Simulation summary

CaNb2CN2 (P63/mmc)
functional: r2SCAN
bulk modulus B: 219 GPa

BaLiN (P42/mmc, #131)
functional: r²SCAN+rVV10
bulk modulus B: 49 GPa

Li2TiO3 (Imm2)
functional: r²SCAN+U
bulk modulus B: 117 GPa

Nb2N3 (Pnma)
functional: r2SCAN
bulk modulus B: 327 GPa
experimental value: bulk modulus = 300 GPa (compression in a diamond anvil cell)

Mo2Hg2O7 (P-1, #2)
functional: r2SCAN
bulk modulus B: 45 GPa

SnNiNa2O4 (C2/m, #12)
functional: r²SCAN+U
bulk modulus B: 116 GPa

InIr6TaB (F-43m, #216)
functional: r2SCAN
bulk modulus B: 305 GPa

TaSc3N4 (Cmmm, #65)
functional: r2SCAN
bulk modulus B: 248 GPa